α-VBiPbO$_5$, -1.5% [001] uniaxial strain
functional: M06-SX
calculated band gap E$_g$: 4.4 eV

SnNbS$_2$Se$_2$ (space group P$\bar{6}$m2), under an applied pressure of 1.5 GPa
functional: rVV10
remark: without LO-TO splitting
ω$_{max}$(Γ): 350 cm⁻¹

SnAgIrHf (space group I$\bar{4}$m2)
functional: DFT-HSE06
calculated smallest direct gap: 1.427 eV

Y3PtAg2 (space group P4/mmm)
functional: DFT-r2SCAN
electronic density of states near the Fermi level (within about 0.4 eV): 0.649 states/eV per atom
highest Γ-point phonon frequency of the simulation cell: 175.1 cm⁻¹

cubic perovskite NbBaO$_3$, under an applied pressure of 15 GPa
functional: PET-OMAD-S (machine-learned potential)
K$_0$: 245 GPa

tetragonal zirconium dioxide, under +3% shear between [100] and [001]
functional: DFT-r2SCAN
lowest zone-center optical phonon frequency (negative if imaginary): 105.5 cm⁻¹
average electronic part of the relative permittivity: 5.066
zero-frequency electronic refractive index (directional average): 2.251
experiment: ZrO2 (tetragonal, P42/nmc): refractive index 2.05 (film, visible region, approximate); unstrained ZrO2 (tetragonal, P42/nmc): electronic permittivity 4.9 (average over directions)

PtSn$_2$S$_4$Se$_2$ (space group P3m1)
functional: rVV10
E$_f$: -0.4 eV per atom

MoTaTi$_2$Si$_4$ (space group Pmm2)
functional: WC
calculated band gap E$_g$: 0.0 eV

IrEuGe$_2$ (space group R$\bar{3}$m)
functional: DFT-r2SCAN
remark: doubtful: differences from other cells or methods may come from unequal k-meshes, smearings or other settings; without LO-TO splitting
ω$_{max}$(Γ): 210 cm⁻¹

HfSr$_2$O$_4$ (space group Pbam), biaxially strained by -1.5% in the (001) plane
functional: DFT-r2SCAN
lowest zone-center optical phonon frequency (negative if imaginary): 59.44 cm⁻¹

V$_2$TaSi$_6$ (space group C222)
functional: DFT-r2SCAN
a: 4.652 Å
lattice parameter b: 7.982 Å
cell parameter along the c axis: 6.402 Å
density: 6.306 g/cm3
average nearest-neighbor distance: 2.488 Å

Ga$_2$NbTa (space group Pm)
functional: HISS
calculated band gap E$_g$: 0.0 eV

HP1-silicon disulfide (space group P2$_1$/c), under an applied pressure of 2 GPa
functional: rVV10
average volume per atom: 21 Å3/atom
experiment: SiS2 (I-42d) at ambient pressure: volume 21.34 Å³/atom (diffraction)

Al$_3$PAs$_2$ (space group Imm2)
functional: PET-OMat-S (machine-learned potential)
average volume per atom: 23 Å3/atom

CoTi$_2$Si (space group F$\bar{4}$3m), keeping the Ti$_2$CoGa lattice
functional: WC
magnetization M: 0.7 μ_B/atom

Ir$_4$YCa (space group F$\bar{4}$3m), biaxially strained by +3% in the (001) plane
functional: DFT-HSE06
average volume per atom: 18 Å3/atom

BiSrNa (space group F$\bar{4}$3m)
functional: DFT-PBEsol
remark: doubtful
low-frequency dielectric constant: 11

PtSn$_2$S$_6$ (space group C2/m)
functional: rev-vdW-DF2
calculated smallest direct gap: 1.317 eV

Pb3SnS2Te2 (space group P3m1), at 6 GPa
functional: DFT-r2SCAN
average volume per atom: 27 Å3/atom

AlInCu$_2$Se$_4$ (space group I$\bar{4}$), biaxially strained by +0.75% in the (001) plane
functional: DFT-HSE06
calculated band gap E$_g$: 1.5 eV

Hg3In3As2PSe3 (space group Cm)
functional: DFT-PBEsol
Voigt–Reuss–Hill shear modulus: 20.76 GPa
polycrystalline Young's modulus (Hill): 55.30 GPa
highest Γ-point phonon frequency of the simulation cell: 311.4 cm⁻¹
ΔH$_{mix}$ relative to HgInAsSe (R3m) and HgInPSe (R3m): 0.115 meV/atom
Hill-averaged Poisson ratio: 0.332
longitudinal sound velocity v$_l$ (polycrystalline): 3.496 km s⁻¹

Zn$_2$HgMgSe$_4$ (space group P$\bar{4}$m2)
functional: DFT-HSE06
lowest zone-center optical phonon frequency (negative if imaginary): 32.33 cm⁻¹

SrAuP (space group P-6m2)
functional: DFT-r2SCAN
average volume per atom: 23 Å3/atom

Fe2Co (space group P-3m1), +3% biaxial strain in the (0001) plane
functional: PBEsol+DMFT
largest lasting magnetic moment of any d shell in the paramagnetic regime: 2.370 Bohr magnetons
maximum short-time (τ = 0) d-shell moment: 2.656 Bohr magnetons